First-principles data

- Ca2Mg5Si8O22(OH)2 (C2/m): PBE+D3 lattice constant a 9.860 angstrom, length of lattice vector b 18.086 angstrom, cell parameter along the c axis 5.294 angstrom, β angle 104.83 °
- n = 2 Ruddlesden–Popper Ti2Sr3O7: MS2 lattice constant a 3.899 angstrom, cell parameter along the c axis 20.334 angstrom; vs expt.: a = 3.903 Å